r²SCAN gives Ba3Sn13 (Amm2) an energy of formation of -0.28 eV/atom.
r2SCAN+rVV10 gives Si3PH9 (P21/c) an energy of formation of -0.02 eV/atom.
r²SCAN predicts that CaAuIn4 (Pmma) has an energy of formation of -0.36 eV/atom.
r2SCAN+U gives SrVF5 (P21/c) an energy of formation of -3.67 eV/atom.
r²SCAN gives PtZnSb (F-43m) an energy of formation of -0.47 eV/atom.
r2SCAN+U predicts that Zn2CrWO6 (P21/c) has an energy of formation of -1.96 eV/atom.
r²SCAN predicts that GdMgAg2 (Fm-3m) has an energy of formation of -0.25 eV/atom.
r2SCAN+U gives SnV(PO4)2 (P21/m) an energy of formation of -2.32 eV/atom.
r²SCAN gives InGaSn (I4mm) an energy of formation of 0.14 eV/atom.
r²SCAN gives Sr3Zn2In3 (Cmcm) an energy of formation of -0.46 eV/atom.
r²SCAN predicts that C15 GdPt2 has an energy of formation of -1.14 eV/atom. Measurements on it find a formation enthalpy of -299.9 kJ/mol (powder, direct synthesis calorimetry).
r²SCAN gives Pd4AgAl (P4/mmm) an energy of formation of -0.43 eV/atom.
r²SCAN predicts that Y2ScP3 (P-3m1) has an energy of formation of -1.79 eV/atom.
r²SCAN predicts that La2PdPt4Ga3 (P-4m2) has an energy of formation of -1.01 eV/atom.
r2SCAN+rVV10 gives Ra3Si4P6 (P21/m) an energy of formation of -0.76 eV/atom.
r²SCAN predicts that Hf4AlAsN2 (P-6m2) has an energy of formation of -1.26 eV/atom.
r²SCAN gives Ba6Sr2RhAu (Fm-3m) an energy of formation of -0.26 eV/atom.
r2SCAN+rVV10 predicts that Cs6Br3ClF2 (C2/m) has an energy of formation of -2.33 eV/atom.
r²SCAN gives Lu2TlC (P63/mmc) an energy of formation of -0.56 eV/atom.
r²SCAN gives CaNi2Sn2 (C2/m) an energy of formation of -0.39 eV/atom.
r2SCAN+U predicts that RbSrVF6 (Imma) has an energy of formation of -3.54 eV/atom.
r²SCAN gives Sc4Ga3Sn (Imm2) an energy of formation of -0.67 eV/atom.
r2SCAN+U gives Ac3Ni2GaO9 (P-3m1) an energy of formation of -2.66 eV/atom.
r2SCAN+rVV10 predicts that Na3PuCl8 (P2) has an energy of formation of -1.89 eV/atom.
r²SCAN gives CaLaGa3 (Cmcm) an energy of formation of -0.71 eV/atom.
r²SCAN predicts that SrCa2(TeO3)3 (P21) has an energy of formation of -2.12 eV/atom.
r²SCAN gives PdAg2Bi (F-43m) an energy of formation of -0.03 eV/atom.
r²SCAN predicts that Ag2Mo2O7 (C2/m) has an energy of formation of -1.58 eV/atom.
r²SCAN gives Th2OsPt3Si4 (P-4m2) an energy of formation of -1.12 eV/atom.
r²SCAN gives CsLiZnS2 (I-4m2) an energy of formation of -1.34 eV/atom.
r2SCAN+rVV10 predicts that Cs2NpI5Br (I4mm) has an energy of formation of -1.57 eV/atom.
r²SCAN gives RhPd2Pt (P4/mmm) an energy of formation of 0.02 eV/atom.